formula & symmetry & method & remark & result & experiment \\
\hline
ZrNbAs & Pmmn, orthorhombic & r2SCAN meta-GGA & - & Zr-4d N(E$_F$) per eV per Zr atom 0.75; Nb-4d N(E$_F$) per eV per Nb atom 0.61; As-4s N(E$_F$) per eV per As atom 0.012; As-4p N(E$_F$) per eV per As atom 0.098 & - \\
Ni$_8$GaSb$_2$ & C2/m, monoclinic & r2SCAN meta-GGA & - & maximum ρλ over the transport axes 13.5 ×10⁻¹⁶ Ω m² & - \\
Ni$_4$RhCu$_4$ & I4/mmm, tetragonal & r2SCAN meta-GGA & - & mean Bader atomic volume of nickel 11.0 Å3; mean Bader atomic volume of rhodium 14.5 Å3; mean Bader atomic volume of copper 10.9 Å3 & - \\
C$_{16}$H$_{14}$N$_2$O$_{10}$ & P$\bar{1}$, triclinic & r2SCAN + SOC & - & spin-splitting energy ΔE (VB) 0.00 meV; linear spin-splitting coefficient for holes 0.00 eV Å; spin splitting Δ$_{CB}$ 0.00 meV; spin-splitting coefficient α for conduction electrons 0.00 eV Å & - \\
Ni$_4$IrCu$_3$ & P2/c, monoclinic & r2SCAN meta-GGA & - & plasma frequency ω$_p$ 3.74 eV; rms band velocity at the Fermi level 2.68 ×10⁵ m/s; interconnect figure of merit ρλ 12.7 ×10⁻¹⁶ Ω m²; minimum unscreened plasma frequency 3.43 eV; Drude plasma energy (maximum over directions) 4.15 eV; ρ × λ (best axis) 9.90 ×10⁻¹⁶ Ω m² & - \\
SrPd$_3$Ga$_2$ & P6/mmm, hexagonal & r2SCAN meta-GGA & - & unscreened intraband plasma energy 5.01 eV; lowest of the three principal unscreened plasma energies 2.57 eV; lowest plasmon energy 12.52 eV; plasmonic figure of merit −ε′/ε″ at 633 nm 0.65; solar-weighted absorptance of an optically thick sample 37 %; visible transmittance T$_{vis}$ at a film thickness of 10 nm 37 % & - \\
CrPd$_5$S & P4/mmm, tetragonal & r2SCAN meta-GGA & - & maximum spin moment within an atomic sphere 3.55 Bohr magnetons & - \\
NaMgNpCl$_6$ & P$\bar{3}$1c, trigonal & HSE06 hybrid DFT & - & computed band gap 3.93 eV & - \\
BaPbIn$_2$Br$_6$ & R3, rhombohedral & r2SCAN+rVV10 & - & V/N 34.9 Å3/atom & - \\
SiP2O7 & P63/m & r2SCAN meta-GGA & - & V/N 11.6 Å3/atom & SiP2O7 (P21/c): volume 11.01 Å³/atom (diffraction) \\
SrLa$_2$GeN$_4$ & Cmcm, orthorhombic & r2SCAN meta-GGA & - & ΔE(VB1–VB2) 0.00 eV & - \\
NaTlRaO3 & C2/c & r2SCAN + SOC & - & spin-splitting energy ΔE (VB) 0.00 meV; linear spin-splitting coefficient for holes 0.00 eV Å; spin splitting Δ$_{CB}$ 0.00 meV; spin-splitting coefficient α for conduction electrons 0.00 eV Å & - \\
La(SeO$_3$)Cl & Pnma, orthorhombic & r2SCAN meta-GGA & - & r2SCAN gap without SOC 5.04 eV & - \\
RbVOF$_3$ & Pbam, orthorhombic & r2SCAN+U & - & bulk modulus 35 GPa & - \\
Y$_2$Ga$_9$Sn & P4/mmm, tetragonal & r2SCAN meta-GGA & - & V/N 19.7 Å3/atom & - \\
Ba$_2$MgMo$_4$(P$_2$O$_7$)$_4$ & P1, triclinic & r2SCAN+U & - & V/N 14.0 Å3/atom & - \\
LaAgAl$_2$ & Cmcm, orthorhombic & r2SCAN meta-GGA & - & unscreened intraband plasma energy 4.38 eV; lowest of the three principal unscreened plasma energies 3.48 eV; lowest plasmon energy 12.13 eV; plasmonic figure of merit −ε′/ε″ at 633 nm 0.08; solar-weighted absorptance of an optically thick sample 43 %; visible transmittance T$_{vis}$ at a film thickness of 10 nm 29 % & - \\
Sc$_2$ZrZn$_2$ & P4/mbm, tetragonal & r2SCAN meta-GGA & - & unscreened intraband plasma energy 2.79 eV; lowest of the three principal unscreened plasma energies 2.28 eV; lowest plasmon energy 14.10 eV; plasmonic figure of merit −ε′/ε″ at 633 nm 0.56; solar-weighted absorptance of an optically thick sample 40 %; visible transmittance T$_{vis}$ at a film thickness of 10 nm 39 % & - \\
B$_2$TeO$_5$ & C2/c, monoclinic & r2SCAN+rVV10 & - & shear modulus G 11.1 GPa; elastic modulus (E) 29.0 GPa; transverse contraction ratio 0.30; ρ 3.65 g/cc; bulk modulus 16.7 GPa; universal anisotropy index A^U 9.8 & - \\
Sn3As & Pmm2 & r2SCAN+rVV10 & - & volume-normalised absorption cross-section of a small spherical particle in water over 400–700 nm 8.9 μm²/μm³; volume-normalised absorption cross-section of a small spherical particle in water over 700–1350 nm 2.2 μm²/μm³ & - \\
CaY$_2$As$_2$ & P4/mbm, tetragonal & r2SCAN meta-GGA & metallic, and in good metals electrons carry most of the heat & B/G ratio 1.49; longitudinal sound velocity 5.16 km s⁻¹; transverse wave speed c$_T$ 3.07 km s⁻¹; average sound velocity 3.40 km s⁻¹; Θ$_D$ 349 K; minimum lattice thermal conductivity κ$_{min}$ 0.75 W/m-K & - \\
LaZn$_{11}$Al & C2/m, monoclinic & r2SCAN meta-GGA & - & La-5d N(E$_F$) per eV per La atom 0.58; La-4f N(E$_F$) per eV per La atom 0.10; Zn-3d N(E$_F$) per eV per Zn atom 0.006; Al-3p N(E$_F$) per eV per Al atom 0.26 & - \\
LaPd$_2$Au$_4$ & I4/mmm, tetragonal & r2SCAN meta-GGA & metallic, and in good metals electrons carry most of the heat & electronic contribution to the thermal conductivity at 300 K (Wiedemann–Franz law) 51 W/m-K; B/G ratio 3.69; longitudinal sound velocity 3.55 km s⁻¹; transverse wave speed c$_T$ 1.58 km s⁻¹; average sound velocity 1.79 km s⁻¹; Θ$_D$ 199 K; minimum lattice thermal conductivity κ$_{min}$ 0.52 W/m-K & - \\
NaInTe$_2$ & I4/mcm, tetragonal & r2SCAN+rVV10 & - & electric field gradient V$_{zz}$ at Na 0.167 ×10²¹ V/m²; (V$_{xx}$ − V$_{yy}$)/V$_{zz}$ at the Na site 0.00; magnitude of the Na quadrupole coupling constant 0.421 MHz; highest nuclear quadrupole resonance frequency of sodium 0.211 MHz; electric field gradient V$_{zz}$ at In -1.91 ×10²¹ V/m²; (V$_{xx}$ − V$_{yy}$)/V$_{zz}$ at the In site 0.00 & - \\
RbKFeO$_3$ & P$\bar{1}$, triclinic & r2SCAN+U & - & electron density-of-states effective mass 7.5 m0; N$_C$ (300 K) 5.1e+20 cm^-3; energy distance to the next-lowest conduction band with the same spin orientation 1.39 eV; m$_h$ 7.3 m0; hole DOS effective mass 11 m0; effective density of states in the valence band at 300 K 9.8e+20 cm^-3 & - \\
KMgInP2 & C2/m & r2SCAN+rVV10 shifted to the HSE06 gap & - & computed optical absorption onset relative to E$_g$ 0.06 eV; energy at which direct absorption first reaches 10 per micrometre 2.93 eV; direct-transition absorption coefficient α(589 nm) 3.5 per μm; theoretical maximum power conversion efficiency of a 0.5 μm thick solar cell from direct absorption 24.3 % & - \\
HfWZn$_4$ & F$\bar{4}$3m, cubic & r2SCAN meta-GGA & - & Im ε$_{inter}$ at ħω = 3 eV 17; Im ε$_{inter}$ at ħω = 5 eV 13 & - \\
Fe$_4$Pd$_5$ & P6$_3$/mcm, hexagonal & r2SCAN meta-GGA & - & Fe–Pd nearest-neighbor distance 2.48 Å; shortest Fe–Fe bond length 2.61 Å; shortest Pd–Pd bond length 2.61 Å & - \\
YPt$_6$Ge & P4/mmm, tetragonal & r2SCAN meta-GGA & - & volume-normalised absorption cross-section of a small spherical particle in water over 400–700 nm 10 μm²/μm³; volume-normalised absorption cross-section of a small spherical particle in water over 700–1350 nm 3.3 μm²/μm³ & - \\
Cs2PbGeO4 & Pmmn & r2SCAN meta-GGA & - & distance to the convex hull 39 meV per atom; atomisation energy per atom 4.12 eV/atom; ρ 5.90 g/cc; formation enthalpy with spin-orbit coupling -1.658 eV/atom & - \\
Th3Pd4 & R-3 & r2SCAN meta-GGA & - & stiffness matrix element C$_{15}$ -2.3 GPa & - \\
SrLaS₂F & #129 & r2SCAN meta-GGA & - & magnitude of the La quadrupole coupling constant 47.1 MHz; highest nuclear quadrupole resonance frequency of lanthanum 10.1 MHz; electric field gradient V$_{zz}$ at F 0.30 ×10²¹ V/m²; (V$_{xx}$ − V$_{yy}$)/V$_{zz}$ at the F site 0.00 & - \\